Simulation summary

## CrAsS [Pmn21]
r2SCAN+rVV10 results
ρ_calc: 4.97 g cm⁻³
formation energy with respect to competing phases: 81 meV per atom
energy of cohesion: 3.90 eV/atom

## Ti₂Au₂Cd₅ [No. 139]
r2SCAN+rVV10 results
magnetic moment: 0.00 Bohr magnetons per atom

## ScNi2Si2 [I4/mmm]
r2SCAN, from the Fermi surface results
direction-averaged plasma frequency: 5.06 eV

## Mo2AlSi2 [I4/mmm]
r²SCAN results
maximum magnetic moment on an individual atom: 0.48 μ_B
Js: 0.23 T
magnitude of the spin polarisation of the Fermi-level density of states: 6 %
E(lowest non-FM order) − E(FM): 7.2 meV per magnetic atom

## Tl₂Au₂ThTe₄ [No. 12]
r2SCAN+rVV10 results
remark: without LO-TO splitting
maximum zone-center phonon frequency (no LO-TO splitting): 146 cm-1

## arsenopyrite-type FeSbS
r²SCAN results
ρ_calc: 7.05 g cm⁻³
formation energy with respect to competing phases: 114 meV per atom
energy of cohesion: 3.64 eV/atom
expt.: density 6.978 g/cm³ (gudmundite, 298 K, X-ray diffraction)

## K₃TlO₂ [No. 44]
r²SCAN results
E_f: -1.16 eV/atom

## RbHClF [No. 160]
r²SCAN results
static k value: 4.0

## RbY2CuS4 [Cmcm]
r2SCAN+rVV10 results
electron density-of-states effective mass: 0.90 m0
electron effective mass in the lightest direction: 0.33 m0
effective electron mass mn* in the direction of largest mass: 2.30 m0
CB to CB+1 separation ΔE at the CBM k-point: 0.19 eV
hole density-of-states effective mass: 1.28 m0
effective hole mass mh* along the direction of smallest mass: 0.46 m0

## Rh3Tl2S2 [R-3m]
r²SCAN results
mean atomic volume: 18.8 A^3/atom

## Ta₂NbN₃S₃ [No. 2]
r²SCAN results
average electron effective mass: 0.56 m0

## Na₂C₂O₄ [No. 70]
r²SCAN results
E_f: -1.63 eV/atom
expt.: Na2C2O4 (P21/c): formation enthalpy -1323 kJ/mol, or -1.714 eV/atom (powder, 298.15 K, solution calorimetry)